Cd4 Hg3 S6 Se1 in R3m, at 1 GPa
functional: PBEsol
remark: without LO-TO splitting
top optical phonon: 298 cm⁻¹

Co1 Pt2 in Immm, on the lattice of RhPt2
functional: PBEsol+DMFT
calculated band gap: 0.0 eV

delafossite CuAlO2 in R-3m, +0.8% uniaxial strain along [11-20]
functional: AM05
volume: 10 Å³ per atom
measured: unstrained CuAlO2 (R-3m): volume = 10.04 Å³/atom (diffraction)

CuGaSe2 in P3m1
functional: optB88-vdW
energy of formation: -0.4 eV per atom
measured: CuGaSe2 (I-42d): formation enthalpy = -316.6 kJ/mol, or -0.8203 eV/atom

Cd1 Mg2 O6 Zn3 in P3m1
functional: LDA
mean electron mass: 0.24 electron masses

Cl2 La2 O1 S3 Sr2 in Pm
functional: PBEsol
lowest optical phonon at the zone centre (negative if imaginary): 41.18 cm⁻¹
mean electronic relative permittivity: 3.272
long-wavelength refractive index (mean over directions): 1.809

MoCr8 in I4/mmm
functional: PBEsol
remark: without LO-TO splitting
top optical phonon: 359 cm⁻¹

Mo2 S4 Te2 W1 in Cm, +2% uniaxial strain along [010]
functional: rVV10
lowest optical phonon at the zone centre (negative if imaginary): 84.17 cm⁻¹